Calculated properties

formula  symmetry  case  theory  remark  result  observed
Sb2S3  -  substitutional iodine impurity at the sulfur site (I_S) (6-fold site) in a sheet, with 8.33% iodine and -0.5% equibiaxial strain in the sheet plane  PBEsol  -  height between the outermost atoms 7.334 Å; mean distance from the doped site to its 6 nearest neighbours 3.153 Å; change in area per atom 0.000 %  -
trigonal In3GaSe3S  #156  neutral selenium vacancy (V_Se) (site 2 of 3), 32 atoms per supercell, pure elements as reference  PET-OMAD-S+D3(BJ) (machine-learned potential)  -  formation energy 2.1 eV  -
MgAgAs-type TiPtGe  -  -  MACE-MPA-0 (machine-learned potential)  -  volume 18 Å³/atom  -
rhombohedral Sn3Si5  #160  neutral silicon vacancy (V_Si) (site 3 of 5), 32-atom supercell  optB88-vdW  -  density of states within about 0.4 eV of the Fermi level 0.083 states/eV per atom  -
orthorhombic ScNbSi2  #26  (010) surface, t_film = 5.2 Å  LDA  -  work function 3.8 eV  -
α-GeTe  R3m  (11-20) surface, 16.9 Å film  RPBE  -  electron affinity 4.0 eV  GeTe (R3m): electron affinity = 4.2 eV (2e+20 carriers per cm³, from Al-Al2O3-GeTe junction, tunnelling)
monoclinic IrAgTe4  #14  (010) surface, t_film = 9.9 Å  LDA  -  density of states within about 0.2 eV of the Fermi level 0.310 states/eV per atom  -
Hf3ZrO8  Pmm2  Ta substituting for Hf (site 2 of 2), 1 in 6  r2SCAN  -  net spin moment of the cell 1 μB; largest spin moment on one atom 0.718 μB  -
rhombohedral InAlPSb  #160  (11-20) surface, t_film = 8.5 Å  r2SCAN  -  electron affinity 3.9 eV  -
orthorhombic FeCo2NiB2  #42  -  PBEsol  -  density of states within about 0.2 eV of the Fermi level 1.017 states/eV per atom; spin polarisation near the Fermi level -51.37 %; largest spin moment on one atom 1.914 μB  -
rhombohedral In5As2Sb3  #160  (11-20) surface, t_film = 6.7 Å  HSE06  -  calculated band gap 0.9 eV  bulk InAs0.4Sb0.6 (alloy, F-43m): optical gap = 0.1 eV (298 K, approximate composition of gap minimum; may be raised by Moss-Burstein shift, optical absorption)
Sc2InN3  P-3m1  Al substituting for In, 1 in 6  SevenNet-0+D3(BJ) (machine-learned potential)  -  substitution energy -2.4 eV  -
rhombohedral SnZnSSe  #160  2D sheet, 2-layer stack  rev-vdW-DF2  -  mean distance to the nearest neighbour 2.503 Å; height between the outermost atoms 12.84 Å; mean spacing of the layers 7.960 Å  -
wurtzite AlN  -  (10-10) surface, t_film = 8.0 Å  HSE06@PBE  -  calculated band gap 3.9 eV  bulk AlN (hexagonal, P63mc): band gap = 6.0 eV
tetragonal Sc2Ni2In  #127  -  MS2  doubtful: the average over energy may be far from the value at the Fermi level itself, and can even change the other way  density of states within about 0.4 eV of the Fermi level 0.695 states/eV per atom  -
Mo2Re  Fmmm  -  revPBE  -  density of states within about 0.2 eV of the Fermi level 0.876 states/eV per atom; mean Fermi velocity 6.544 10⁵ m/s  -
trigonal Ag6AlIn5O12  #162  -  HSEsol  -  calculated band gap 1.8 eV  -
hcp Li  P63/mmc  -  PBEsol  -  density of states within about 0.4 eV of the Fermi level 0.460 states/eV per atom; Drude plasma energy (mean over directions) 6.541 eV; Drude plasma energy (in the basal plane) 6.482 eV; Drude plasma energy (along c) 6.659 eV; resistivity times mean free path, ρλ (mean over directions) 9.649 10⁻¹⁶ Ω m²; resistivity times mean free path, ρλ (in the basal plane) 9.710 10⁻¹⁶ Ω m²  Li (Im-3m): plasma energy = 6.4 eV (by fitting optical data), plasma energy = 6.4 eV (Drude fit to optical data)
TiPtSe2Te2  Cm  sheet, 3 layers  r²SCAN+D3(BJ)  doubtful  electron affinity 4.8 eV  -
tetragonal GaPO4  #82  -  MACE-MPA-0+D3(BJ) (machine-learned potential)  -  volume 15 Å³/atom  GaPO4 (P3121): volume = 12.74 Å³/atom (293 K, diffraction)
TaWSSe3  P3m1  V substituting for Ta, 1 in 4  PBE+D3(BJ)  -  density of states within about 0.4 eV of the Fermi level 0.325 states/eV per atom; spin polarisation near the Fermi level -2.72 %; net spin moment of the cell 1.93 μB; largest spin moment on one atom 1.034 μB  -
gamma-SnF2  #92  (001) surface, t_film = 8.2 Å  PBEsol  -  surface energy 0.1 J/m2  -
CoB  Pnma  (100) surface, 12.7 Å film  rVV10  -  work function 4.6 eV  -
tetragonal SrPd2As2  #139  (100) surface, t_film = 6.5 Å  r2SCAN  -  density of states within about 0.2 eV of the Fermi level 0.446 states/eV per atom  -